When monoclinic Cd3 Cl4 Hg1 S8 Sb4 (Pm, #6) is calculated with DFT (PBE), the direction-averaged hole mass mh (harmonic mean) is 1.886 mₑ and the alloy formation enthalpy from the Pnma parent compounds CdSbS2Cl and HgSbS2Cl is 1.963 meV per atom.
We ran DFT (PBEsol) on a P_Si center (next to 1 Ge and 3 Sn) in trigonal ordered Sn0.5Ge0.25Si0.25 (P3m1, #156) (on 1 of 8 sublattice sites) and found that its DOS within ~0.4 eV of EF is 0.184 states/eV per atom.
We ran MACE-MPA-0 (machine-learned potential) on a neutral O vacancy (site 4 of 4) in ZrO2 (C2/m) (36-atom cell, O-rich) and found that its energy of formation is 6.06 eV.
When rhombohedral Al2 As1 In2 P3 (R3m, #160) is calculated with DFT (PBE), the unit-cell parameter a is 4.091 Å and the unit cell dimension c is 40.02 Å.
When the (001) tetragonal Ga1 Ge1 Mn1 surface (P4/nmm, #129) (film 5.9 angstroms in thickness) is calculated with DFT (PBE), the surface energy σ is 1.04 J/m².
When monoclinic Hf2 Se4 Te2 Zr1 (C2/m, #12) is calculated with PBE+D3(BJ), the average layer-to-layer distance is 6.308 Å.
As measured, GeSe (Pnma) has an electron affinity of 4.27 eV (ionisation energy less the band gap). When the (11-20) surface of rhombohedral GeSe (R3m) (21.5 Å film) is calculated with DFT (LDA), the conduction band minimum below the vacuum level is 4.48 eV.
When a neutral Te_Mo center (next to 3 S and 3 Se) in trigonal Mo2 S1 Se2 Te1 (P3m1, #156) (24-site supercell) is calculated with PBE+D3(BJ), the mean radial displacement of the defect's first coordination shell (positive outward) is 0.140 Å and the largest displacement of a host atom is 0.166 Å.
We ran DFT (PBE) on rhombohedral Al1 N4 Sc1 Y2 (R3m, #160) and found that its unit-cell parameter a is 3.281 Å, its unit cell dimension c is 31.82 Å, its volumetric mass density is 5.136 g/cc, its ⟨dNN⟩ is 2.290 Å and its shortest nearest-neighbor distance is 2.194 Å.
Experimentally, Al1 As1 (F-43m) has an ionisation energy of 6 eV. When the (110) Al1 As1 surface (film 10.1 angstroms in thickness) is calculated with HSE06@PBE, the valence band maximum below the vacuum level is 5.75 eV.
We ran HSE06@PBE on the (100) orthorhombic ordered Ga0.2Al0.8As surface (Imm2, #44) (film 8.1 angstroms in thickness) and found that its calculated smallest direct gap is 1.839 eV.
When a P_N center in tetragonal C1 N1 Ti2 (I4_1/amd, #141) (on 1 of 8 sublattice sites) is calculated with LAK (remark: doubtful: it includes the strain energy of another functional's geometry), the ΔE_sub is 3.78 eV.